HISS gives a (100)-oriented intermetallic TaCo<sub>4</sub>Ga<sub>3</sub> surface (space group I4/mmm) (film thickness 6.1 Å) a calculated band gap of 0.00 eV.
HSE06 gives a (11-20)-oriented surface of scandium chromium arsenide (ScCrAs<sub>2</sub>) (space group R-3m) (film thickness 7.5 Å) a calculated band gap of 0.00 eV.
HSE06 gives Sc6GeTe5 (space group C2/m) a calculated band gap of 0.00 eV.
rev-vdW-DF2 gives tungsten diboride (space group R-3m) a calculated band gap of 0.00 eV. As measured, WB2 (P63/mmc) has a band gap of 0 eV (metallic, no gap).
HISS gives the (100) surface of FrAuI2Cl (space group I4/mmm) (16.2 Å film) a calculated band gap of 1.96 eV.
HSE06 predicts that a (100)-oriented tetragonal double perovskite strontium zinc tungstate surface (film thickness 5.5 Å) has a calculated band gap of 4.59 eV.
PBEsol gives a (110)-oriented sodium peroxide surface (space group Cmce) (film thickness 8.6 Å) a calculated band gap of 1.94 eV.
r2SCAN+rVV10 predicts that intermetallic Ta<sub>3</sub>CuAu<sub>2</sub>Zn<sub>6</sub> (space group Cmmm) has a calculated band gap of 0.00 eV.
HSE06 gives a (010)-oriented Ga<sub>6</sub>P<sub>2</sub>As<sub>3</sub>Sb surface (space group Cm) (film thickness 17.9 Å) a calculated band gap of 1.54 eV.
HSE06 predicts that a thin (10-10)-oriented layer of Ni<sub>3</sub>Ti<sub>3</sub>GeSi<sub>2</sub> (film thickness ~10 Å, plane indexed on the ordered lattice, Sn replacing the outermost Si atoms) has a calculated band gap of 0.00 eV.
PBEsol gives a (110)-oriented intermetallic Mg<sub>4</sub>IrCu surface (space group P4/mmm) (film thickness 9.1 Å) a calculated band gap of 0.00 eV.
HSE06 gives a (001)-oriented B19 RhMo surface (film thickness 9.6 Å) a calculated band gap of 0.00 eV. Measurements on bulk RhMo (phase not stated) find a band gap of 0 eV (a metal, no gap).
r²SCAN predicts that a (110)-oriented intermetallic Ir<sub>2</sub>Rh surface (space group P4/mmm) (film thickness 7.6 Å) has a calculated band gap of 0.00 eV.
CAM-B3LYP gives Fr3K2AgP2 (space group R-3m) a calculated band gap of 3.77 eV.
r²SCAN predicts that zirconium iridium antimonide (ZrIrSb) (space group P-42m) has a calculated band gap of 0.00 eV. Measurements on ZrIrSb (F-43m) find an optical gap of 1.9 eV (diffuse reflectance).
HSE06 predicts that a thin (001)-oriented layer of intermetallic YbPdZn (ca. 8 Å thick) has a calculated band gap of 0.00 eV.
r2SCAN+D3(BJ)-ATM predicts that TiAl (space group R-3m) has a calculated band gap of 0.00 eV. Experiment gives TiAl (phase not stated) a band gap of 0 eV (metallic, no gap).
HSE06 gives the (010) surface of Pb3SnSe2Te2 (space group Cm) (4.4 Å film) a calculated band gap of 1.71 eV.
HISS predicts that the (010) surface of Rb3Li2I5 (space group Immm) (12.2 Å film) has a calculated band gap of 4.66 eV.
HSE06 gives the (001) surface of V8Mo4Cr (space group C2/m) (9.1 Å film) a calculated band gap of 0.00 eV.
MGGAC predicts that intermetallic Sc<sub>4</sub>Pd<sub>2</sub>Ag (space group R-3m) has a calculated band gap of 0.00 eV.
HSE06 gives ordered Ba<sub>4</sub>AgAs<sub>0.5</sub>P<sub>0.5</sub> (space group C2/m) a calculated band gap of 0.00 eV.
r2SCAN+SOC gives a (10-10)-oriented intermetallic Sc<sub>2</sub>RuAl<sub>3</sub> surface (space group P6<sub>3</sub>/mmc) (film thickness 13.7 Å) a calculated band gap of 0.00 eV.
HSE06 gives intermetallic Ti<sub>4</sub>NiCu (space group P4/mmm) a calculated band gap of 0.00 eV.